First-principles data

crystal, symmetry, system, functional, remark, result, measured
ordered Hf0.75Zr0.25N, #44, -, TPSS, -, density of states N(E) averaged over approximately E_F ± 0.2 eV 0.242 states/eV per atom, -
TiNbO4, I-4m2, -, GGA-PBEsol, -, density of states N(E) averaged over approximately E_F ± 0.2 eV 0.633 states/eV per atom; spin polarization P close to the Fermi level 52.17 %; maximum local spin moment 0.392 μB; relative total energy (I41/a phase taken as zero) -67.99 meV atom⁻¹, -
Al2Li, #225, on the lattice of AuAl2, WC, -, density of states N(E) averaged over approximately E_F ± 0.2 eV 0.388 states/eV per atom; Fermi-surface average of v_F 10.89 10⁵ m/s, -
Y2GaBAs4, #6, -, optB88-vdW, -, density of states N(E) averaged over approximately E_F ± 0.2 eV 0.147 states/eV per atom, -
Ni4TaTi, #216, -, WC, -, density of states N(E) averaged over approximately E_F ± 0.2 eV 1.405 states/eV per atom; maximum local spin moment 0.000 μB, -
α′-Ag3In, Pm-3m, -, GGA-PBE, -, density of states N(E) averaged over approximately E_F ± 0.2 eV 0.286 states/eV per atom, -
Fe3CoB4, #6, -3.6% biaxial strain in the (010) plane, GGA-PBE, -, "density of states N(E) averaged over approximately E_F ± 0.2 eV 0.747 states/eV per atom; spin polarization P close to the Fermi level -75.52 %; maximum local spin moment 1.084 μB; ΔE vs. the undeformed cell 25.01 meV atom⁻¹; average in-plane normal stress (+ tensile, − compressive) -12.47 GPa", -
HVO2, #63, -, GGA-PBEsol, -, density of states N(E) averaged over approximately E_F ± 0.2 eV 0.583 states/eV per atom; spin polarization P close to the Fermi level 98.90 %; maximum local spin moment 1.838 μB, -
Sn2HgPb2Te5, #99, -1% biaxial strain in the (001) plane, DFT-LDA, "doubtful: the k-mesh, or the interpolation on it, may be too coarse", density of states N(E) averaged over approximately E_F ± 0.2 eV 0.316 states/eV per atom, -
Ti2CN, #123, on the lattice of Zr2CN, GGA-PBE, -, density of states N(E) averaged over approximately E_F ± 0.2 eV 0.451 states/eV per atom; Fermi-surface average of v_F 4.569 10⁵ m/s; shear modulus (VRH average) 80.48 GPa; aggregate Young's modulus Y (VRH) 178.5 GPa; elastic constant C11 222.6 GPa; elastic constant C12 -47.06 GPa, "unstrained Ti2CN (alloy, Fm-3m): Young's modulus 430 GPa (sound velocity)"
TiNbSr2O6, #123, +3% biaxial strain in the (100) plane, rev-vdW-DF2, -, "density of states N(E) averaged over approximately E_F ± 0.2 eV 0.213 states/eV per atom; ΔE vs. the undeformed cell 25.58 meV atom⁻¹; average in-plane normal stress (+ tensile, − compressive) 9.941 GPa", -
Al3Cu, #221, -, WC, -, density of states N(E) averaged over approximately E_F ± 0.2 eV 0.349 states/eV per atom; Fermi-surface average of v_F 12.90 10⁵ m/s, -
B1 scandium antimonide, -, -, GGA-PBEsol, -, density of states N(E) averaged over approximately E_F ± 0.2 eV 0.185 states/eV per atom; Fermi-surface average of v_F 6.923 10⁵ m/s; melting temperature T_m 1859 K, -
MnP-type chromium phosphide, -, -, AM05, -, density of states N(E) averaged over approximately E_F ± 0.2 eV 0.887 states/eV per atom, -
RuCoAl2, P4/mmm, -0.8% biaxial strain in the (001) plane, r²SCAN, -, "density of states N(E) averaged over approximately E_F ± 0.2 eV 0.451 states/eV per atom; Fermi-surface average of v_F 4.784 10⁵ m/s; ΔE vs. the undeformed cell 2.028 meV atom⁻¹; average in-plane normal stress (+ tensile, − compressive) -3.028 GPa", -
Ag2Mo5, #69, -1.5% biaxial strain in the (001) plane, r²SCAN, -, "density of states N(E) averaged over approximately E_F ± 0.2 eV 0.659 states/eV per atom; ΔE vs. the undeformed cell 10.38 meV atom⁻¹; average in-plane normal stress (+ tensile, − compressive) -6.953 GPa", -
AlCu2Hf, #99, on the lattice of TiCu2Al, DFT-LDA, -, density of states N(E) averaged over approximately E_F ± 0.2 eV 0.553 states/eV per atom; Fermi-surface average of v_F 4.636 10⁵ m/s, -
C15 HfW2, Fd-3m, +2% uniaxial strain along [111], GGA-PBE, -, density of states N(E) averaged over approximately E_F ± 0.2 eV 0.431 states/eV per atom; ΔE vs. the undeformed cell 5.981 meV atom⁻¹; uniaxial stress (tension positive) 5.336 GPa, -
NiAgIn3, P3m1, "+1% biaxial strain in the (10-10) plane, other dimensions held", DFT-LDA, -, density of states N(E) averaged over approximately E_F ± 0.2 eV 0.301 states/eV per atom, -
NbSSe, -, "sheet, +1% biaxial strain in its plane", r²SCAN, -, density of states N(E) averaged over approximately E_F ± 0.2 eV 0.956 states/eV per atom; ΔE vs. the undeformed cell 3.063 meV atom⁻¹; avg. in-plane σ_2D (tension > 0) 1.343 N/m, -
NiRuNbSi2, #119, -, SCAN, -, density of states N(E) averaged over approximately E_F ± 0.2 eV 0.517 states/eV per atom, -
PdCo4Fe5, #123, -2% biaxial strain in the (001) plane, GGA-PBE, "doubtful: the k-mesh, or the interpolation on it, may be too coarse", density of states N(E) averaged over approximately E_F ± 0.2 eV 0.724 states/eV per atom; spin polarization P close to the Fermi level -56.02 %, -
Mn6IrPd, P-6m2, +0.8% uniaxial strain along [0001], r²SCAN, -, density of states N(E) averaged over approximately E_F ± 0.2 eV 0.767 states/eV per atom, -
Pb3Ge7, #160, on the lattice of Sn3Ge7, GGA-PBEsol, -, density of states N(E) averaged over approximately E_F ± 0.2 eV 0.137 states/eV per atom, -
WNb2HfN4, #25, +0.5% biaxial strain in the (001) plane, GGA-PBEsol, -, "density of states N(E) averaged over approximately E_F ± 0.2 eV 0.205 states/eV per atom; ΔE vs. the undeformed cell 1.018 meV atom⁻¹; average in-plane normal stress (+ tensile, − compressive) 3.307 GPa", -
Si4GeC3, #215, -3% biaxial strain in the (110) plane, PBE+D3(BJ), -, density of states N(E) averaged over approximately E_F ± 0.2 eV 0.123 states/eV per atom, -
In5N2As3, R3m, "+1.6% uniaxial strain along [0001], other dimensions held", DFT-LDA, -, density of states N(E) averaged over approximately E_F ± 0.2 eV 0.162 states/eV per atom, -
GeInSbTe4, -, two-dimensional structure, PW91, -, density of states N(E) averaged over approximately E_F ± 0.2 eV 0.367 states/eV per atom, -
Pb2CGe, P-4m2, -, r²SCAN, -, density of states N(E) averaged over approximately E_F ± 0.2 eV 0.275 states/eV per atom; Fermi-surface average of v_F 4.374 10⁵ m/s; shear modulus (VRH average) 19.93 GPa; aggregate Young's modulus Y (VRH) 53.66 GPa; elastic constant C11 75.54 GPa; elastic constant C12 53.33 GPa, -
SmSbTe, #129, +0.75% shear strain between [110] and [001], r²SCAN, -, density of states N(E) averaged over approximately E_F ± 0.2 eV 0.987 states/eV per atom; spin polarization P close to the Fermi level 56.28 %; maximum local spin moment 5.154 μB, -
TaInF5, Immm, -, r²SCAN, doubtful, density of states N(E) averaged over approximately E_F ± 0.2 eV 0.463 states/eV per atom, -
AuCoZr4, #97, -, PW91, -, density of states N(E) averaged over approximately E_F ± 0.2 eV 1.300 states/eV per atom, -